## trigonal tellurium
DFT (PBE) results
bulk modulus: 18 GPa
expt.: bulk modulus = 19.4 GPa (trigonal chain structure, high-pressure x-ray diffraction)

## WMoSe$_4$, 2D sheet, uniaxially strained in-plane by +1.2%, normal to a shortest lattice vector
DFT (PBE) results
ionization potential (IP): 5.14 eV

## Ga$_3$AlB$_2$N$_6$ (Cm, #8), under an applied pressure of 4 GPa
DFT (PBEsol) results
lattice parameter a: 11.02 Å
unit-cell parameter b: 2.958 Å
unit-cell parameter c: 6.981 Å
theoretical density: 5.170 g/cm3
mean nearest-neighbour distance: 1.695 Å
shortest N–neighbor distance in the first coordination shell: 1.539 Å

## Hf7ZrN8 (P-6m2), +2% biaxial strain in the (10-10) plane
DFT (PBEsol) results
unit-cell parameter c: 21.98 Å
theoretical density: 12.85 g/cm3
mean nearest-neighbour distance: 2.245 Å
shortest N–neighbor distance in the first coordination shell: 2.237 Å
distance from N to its farthest first-shell neighbor: 2.311 Å
lattice strain perpendicular to the (10$\bar{1}$0) planes: -1.042 %

## Na6LiAgS4 (C2/m)
PET-OMat-S (machine-learned potential) results
bulk modulus: 28 GPa

## FeSi-type osmium monosilicide
DFT (PBE) results
bulk modulus: 212 GPa

## IrNi (R$\bar{3}$m, #166)
MACE-MPA-0 (machine-learned potential) results
ΔH$_f$: 0.03 eV per atom

## ZrO2 (P42/nmc)
GW (G0W0 from PBE) results
calculated min. direct gap: 5.628 eV
expt.: ZrO2 (tetragonal, P42/nmc): smallest direct gap = 5.87 eV (film, nanostructure, 5 nm layers in Al2O3 nanolaminate, Al2O3 absorption subtracted, optical transmission and reflection)

## Ba2ZrTiO6 (Amm2), +1% biaxial strain in the (100) plane
DFT (PBE) results
V/N: 14.6 Å³/atom

## PbSiCSn (P3m1, #156)
r²SCAN+rVV10+SOC results
D(E) averaged from about 0.4 eV below to about 0.4 eV above E$_F$: 0.324 states/eV per atom

## Sn2ZnO3, sheet, +4% biaxial strain in its plane
DFT (PBEsol) results
ionization potential (IP): 5.04 eV

## AlTaO$_4$ (aluminum orthotantalate) (Cmc2$_1$, #36), +2.25% biaxial strain in (001), no Poisson relaxation
DFT (PBEsol) results
remark: doubtful
electron band mass: 2.09 m_e

## Ni$_6$GaSi$_2$ (P$\bar{6}$2m, #189)
DFT (PBEsol) results
ΔH$_f$: -0.51 eV per atom

## kalsilite (KAlSiO$_4$) (P6$_3$, #173), biaxial ε$_∥$ = +1%, (0001) plane
PET-OMat-S (machine-learned potential) results
strain energy: 1.095 meV/atom
avg. in-plane stress (+ = tension): 1.153 GPa

## Bi$_3$AlO$_6$ (R3, #146)
optB86b-vdW results
remark: doubtful
hole eff. mass (directional harmonic avg.): 1.822 m_e

## Pb2ZrTiO6 (P4/mmm)
DFT (PBEsol) results
calculated min. direct gap: 2.197 eV

## Ti$_8$Al$_4$CN$_3$ (P$\bar{3}$m1, #164)
PET-OMat-S (machine-learned potential) results
ΔH$_f$: -1.08 eV per atom

## c-boron nitride, uniaxial strain ε = -1.2% along [110]
non-SCC DFTB (tight binding) results
strain energy: 1.965 meV/atom
axial stress under uniaxial loading (tensile positive): -8.433 GPa

## PdPtSbNa (P3m1, #156), keeping the PdPtSbBi lattice
DFT (PBEsol) results
calculated energy band gap: 0.00 eV

## B$_2$NP (R3m, #160), biaxial ε$_∥$ = +1%, (0001) plane
GFN1-xTB (tight binding) results
strain energy: 2.528 meV/atom
avg. in-plane stress (+ = tension): 4.466 GPa

## Sn2CGe (P3m1)
DFT (PBEsol) results
aggregate shear-wave velocity V$_S$: 2.272 km s⁻¹
Debye temperature from elastic constants: 271.2 K

## WReS4 (P-6m2)
optB88-vdW results
net magnetization: 0.07 μB per atom

## Cd$_4$HgSSe$_4$ (R3m, #160), under an applied pressure of 6 GPa
mBJ results
calculated energy band gap: 1.40 eV

## MoRh (R$\bar{3}$m, #166)
DFT (PBEsol) results
lattice parameter a: 2.721 Å
unit-cell parameter c: 13.43 Å
theoretical density: 11.50 g/cm3
mean nearest-neighbour distance: 2.721 Å
shortest Rh–neighbor distance in the first coordination shell: 2.721 Å
distance from Rh to its farthest first-shell neighbor: 2.734 Å

## Ga2Al4As3Sb3 (Cm), -0.75% biaxial strain in the (100) plane
PBE+D3(BJ) results
remark: doubtful
hole eff. mass (directional harmonic avg.): 0.147 m_e

## GeSi$_3$ (P3m1, #156)
MACE-MPA-0 (machine-learned potential) results
bulk modulus: 81 GPa

## Al$_2$PAs (R3m, #160)
MS2 results
remark: doubtful: it includes the strain energy of another functional's geometry
ΔH$_f$: -0.68 eV per atom

## Li$_4$Ti$_3$Mn$_5$O$_{16}$ (Cm, #8)
PBE+U results
lattice parameter a: 10.25 Å
unit-cell parameter b: 5.913 Å
unit-cell parameter c: 9.749 Å
β (conventional cell): 92.50 degrees

## Hg$_5$S$_2$Se$_2$Te (Imm2, #44)
SevenNet-l3i5 (machine-learned potential) results
remark: without LO-TO splitting
highest Γ-point phonon frequency: 232 cm-1

## rutile-type tungsten(IV) oxide
PET-OMAD-S (machine-learned potential) results
lowest zone-center optical phonon frequency (negative if imaginary): 143.1 cm-1

## 19H-carborundum (P3m1, #156), biaxial ε$_∥$ = +1%, (10$\bar{1}$0) plane
PET-OMat-S+D3(BJ) (machine-learned potential) results
strain energy: 3.451 meV/atom
avg. in-plane stress (+ = tension): 5.322 GPa

## Ga2PSb (P-4m2), +2% biaxial strain in the (001) plane
HSEsol results
calculated energy band gap: 0.80 eV